Computed values

[PBEsol] Cu2In2S3Se (C2), -1% (001) biaxial strain: volume = 21.4 A^3/atom
[vdW-DF2] GaInN2 (P3m1): formation energy per atom = -0.21 eV atom⁻¹
[PBE] SbVN2Cl2, sheet, -0.8% biaxial strain in its plane: density of electronic states g(E) within roughly 0.2 eV on either side of the Fermi level = 0.393 states/eV per atom
[r2SCAN] CoNiSe2 (P-3m1): density of electronic states g(E) within roughly 0.2 eV on either side of the Fermi level = 0.783 states/eV per atom, Fermi velocity averaged over the Fermi surface = 3.408 10⁵ m/s
[r2SCAN] GeIr8Si7 (Cm) (remark: doubtful: it includes the strain energy of another functional's geometry): formation energy per atom = -0.68 eV atom⁻¹
[LDA] AlGaPSb (P3m1) (remark: doubtful: the gap is so narrow that the bands may be inverted): electron effective mass m* = 0.19 m_e
[PBE] aluminum: single-crystal elastic constant C44 = 35.91 GPa, Voigt-Reuss-Hill Poisson ratio ν_VRH = 0.320, polycrystalline P-wave velocity = 6.691 km s⁻¹, isotropic aggregate VS = 3.444 km s⁻¹, Debye characteristic temperature from elastic data = 450.9 K [observed: C44 = 29 GPa (face-centred cubic, literature experiment), Poisson's ratio = 0.34 (bulk), longitudinal speed of sound = 6.42 km/s (polycrystal, 295 K), transverse speed of sound = 3.04 km/s (polycrystal, 295 K), Debye temperature = 398 K (representative value)]
[PBEsol] Al3As6Ga2In (Cm): volume = 23.7 A^3/atom